Simulation summary

When Zn4Ta2O9 (zinc tantalum oxide) [No. 165] ((10-10) in-plane biaxial strain of +1%) is calculated with SevenNet-l3i5+D3(BJ) (machine-learned potential), the strain energy is 1.485 meV per atom and the avg. in-plane stress (+ = tension) is 2.119 GPa.

We ran PBE+D3(BJ) on In3GaSe4 [Pm] (-1.2% uniaxial strain along [100]) and found that its longest Se bond length in the first coordination shell is 2.671 Å and its average strain perpendicular to the loading direction is 0.327 %.

We ran DFT (r2SCAN) on ordered AlAs0.5Sb0.5 [No. 160] and found that its E_form is -0.4 eV/atom.

We ran RPBE on LiMnO2 [Fddd] (-0.75% biaxial strain in the (001) plane) and found that its total magnetic moment per atom is 0.0 μB/atom.

We ran HSE06@PBE on ordered CdGe0.5Si0.5O3 [No. 146] and found that its theoretical electronic band gap is 3.4 eV.

When Mg2PCl [No. 156] is calculated with PET-MAD-S 1.6 (machine-learned potential), the bulk modulus is 54 GPa.

When W3Pt intermetallic [No. 221] (at the lattice parameters of Ni3Pt) is calculated with LAK, the DOS near EF (about ±0.2 eV) is 0.505 states/eV per atom and the avg. Fermi velocity vF is 8.786 10⁵ m/s.

We ran WC on hexagonal close-packed V and found that its V/N is 13 Å^3/atom. Experimentally, V (Im-3m) has a volume of 13.72 Å³/atom (diffraction).

We ran HSE06@PBE on Ge2SiN4 [No. 122] (+3% [100] uniaxial strain, lateral dimensions fixed) and found that its theoretical electronic band gap is 3.4 eV.

When MoPt intermetallic [No. 187] is calculated with MEAM (force field), the lowest zone-centre optic mode frequency (negative when imaginary) is 88.90 cm-1.

We ran GW (G₀W₀@LDA) on InGaAlP3 (indium gallium aluminum phosphide) [No. 156] and found that its theoretical electronic band gap is 1.8 eV.

We ran DFT-PBEsol on ordered Hf0.2Zr0.4Ti0.4N [No. 166] (-2.4% biaxial strain in (0001), no Poisson relaxation) and found that its ⟨dNN⟩ is 2.151 Å, its d_min(Hf–first shell) is 2.187 Å and its longest Hf bond length in the first coordination shell is 2.187 Å.

When β-WSi2 is calculated with DFT (LDA) (remark: doubtful: it includes the strain energy of another functional's geometry), the E_form is -0.4 eV/atom. Measurements on WSi2 (I4/mmm) find a formation enthalpy of -22.2 kcal/mol, or -0.321 eV/atom (298 K).

When Cd5Sn intermetallic [No. 155] is calculated with DFT-PBE, the V/N is 24 Å^3/atom.

When Zn7S4Se3 [R3m] (-1.2% biaxial strain in the (0001) plane) is calculated with DFT-PBEsol, the lattice constant a is 3.827 Å, the lattice parameter c is 66.99 Å, the ρ_calc is 4.824 g/cm³, the ⟨dNN⟩ is 2.347 Å, the d_min(Se–first shell) is 2.393 Å and the longest Se bond length in the first coordination shell is 2.437 Å.

We ran AM05 on LaAg2 intermetallic [No. 191] and found that its DOS near EF (about ±0.2 eV) is 0.903 states/eV per atom and its avg. Fermi velocity vF is 4.113 10⁵ m/s.